Q: What does PET-MAD-S 1.6 (machine-learned potential) give for TlPS2Se2 [No. 1]?
A: The volume per atom is 28 Å³/atom.

Task: estimate the B1WC result for Ag2HgSnS4 [I-42m].
Answer: volume per atom 24 Å³/atom

Task: estimate the PET-OMAD-S (machine-learned potential) result for Pt2Ge2TeS [No. 4].
Answer: volume per atom 19 Å³/atom

Task: estimate the LDA result for ZrNbTa2Ge2 [P4mm].
Answer: volume per atom 17 Å³/atom

Task: estimate the r2SCAN result for PdHfMg [No. 129].
Answer: volume per atom 18 Å³/atom

Q: What does HSE06 give for NiCuTe [F-43m] (at 10 GPa)?
A: The volume per atom is 15 Å³/atom.

As measured, unstrained TaTe4 (P4cc) has a volume of 28.89 Å³/atom (diffraction).
Task: estimate the PBEsol result for tantalum tetratelluride (TaTe4) [No. 124] (-0.8% uniaxial strain parallel to [001]).
Answer: volume per atom 29 Å³/atom

Task: estimate the r2SCAN result for TiLi2Se3 [No. 44].
Answer: volume per atom 25 Å³/atom